{"compound": "elpasolite AlLiNa2H6", "system": "-1% uniaxial strain along [110]", "method": "DFT-r2SCAN", "remark": "doubtful", "me* [m_e]": 0.53}
{"compound": "L10 FePd", "method": "PET-OMat-S (machine-learned potential)", "remark": "without LO-TO splitting", "top zone-centre optical mode [cm^-1]": 230}
{"compound": "Ge3SeTe2", "space_group": "P-3m1", "method": "PBE0@PBE", "calculated energy band gap [eV]": 1.03}
{"compound": "FeCo2Pt", "space_group": "Pmm2", "system": "+2.4% uniaxial strain along [010]", "method": "EAM (force field)", "cell volume per atom [A^3/atom]": 11.7}
{"compound": "BiCdBaF", "space_group": "P4/nmm, no. 129", "method": "DFT-PBE", "calculated Eg (direct) [eV]": 0.274}
{"compound": "ordered W0.25Mo0.75O3", "space_group": "Pm, no. 6", "system": "+2.4% uniaxial strain along [100]", "method": "rev-vdW-DF2", "harmonic average of the effective mass of holes over crystal directions [m_e]": 1.848, "E(ε) − E(0) [meV/atom]": 3.300, "axial stress under uniaxial loading (tensile positive) [GPa]": 3.374}
{"compound": "Ti2NbZrO8", "space_group": "C222, no. 21", "system": "+2.4% biaxial strain in the (010) plane, other dimensions held", "method": "DFT (LDA)", "remark": "doubtful: the average over energy may be far from the value at the Fermi level itself, and can even change the other way", "DOS near EF (about ±0.4 eV) [states/eV per atom]": 0.377}
{"compound": "Mo2FeB2", "space_group": "P4/mbm", "system": "-1% uniaxial strain along [100]", "method": "DFT-PBE", "magnetization M [μ_B/atom]": 0.36}
{"compound": "ordered Sc0.5Ga0.5N", "space_group": "Cm, no. 8", "system": "-2.25% biaxial strain in the (001) plane", "method": "PET-OMat-S (machine-learned potential)", "E(ε) − E(0) [meV/atom]": 8.104, "average in-plane stress (tensile positive) [GPa]": -4.480}
{"compound": "VHfCN", "space_group": "R3m, no. 160", "method": "DFT (LDA)", "mass density [g/cm3]": 10.60, "average nearest-neighbor distance [angstrom]": 2.122, "a [angstrom]": 3.056, "cell parameter along the c axis [angstrom]": 14.84, "average V-site bond length (6 nearest neighbors) [angstrom]": 2.104}
{"compound": "ordered Sc0.75In0.25N", "space_group": "Cmmm, no. 65", "system": "-2.4% biaxial strain in the (001) plane", "method": "DFT-HSE06", "calculated Eg (direct) [eV]": 1.694}
{"compound": "ordered Ba0.5Sr0.5TiO3", "space_group": "Amm2, no. 38", "system": "+3% biaxial strain in the (001) plane", "method": "DFT-r2SCAN", "cell volume per atom [A^3/atom]": 13.0}
{"compound": "ordered AlAs0.5Sb0.5", "space_group": "P3m1, no. 156", "method": "DFT-PBE", "formation energy per atom [eV atom⁻¹]": -0.29}
{"compound": "NbP", "space_group": "I41md, no. 109", "system": "+1% biaxial strain in the (001) plane, other dimensions held", "measured": "unstrained NbP (I41md): highest zone-centre phonon 391 cm⁻¹ (single crystal, Raman at room temperature)", "method": "MACE-MPA-0 (machine-learned potential)", "remark": "without LO-TO splitting", "top zone-centre optical mode [cm^-1]": 269}
{"compound": "rhombohedral Sb", "space_group": "R-3m, no. 166", "system": "-1.5% biaxial strain in the (10-10) plane", "method": "DFT-PBE", "remark": "doubtful: the k-mesh, or the interpolation on it, may be too coarse", "DOS near EF (about ±0.2 eV) [states/eV per atom]": 0.087}
{"compound": "Zr4CAs4", "space_group": "I4/mmm, no. 139", "method": "DFT-PBEsol", "a [angstrom]": 4.620, "cell parameter along the c axis [angstrom]": 21.68, "mass density [g/cm3]": 4.855, "average nearest-neighbor distance [angstrom]": 2.503}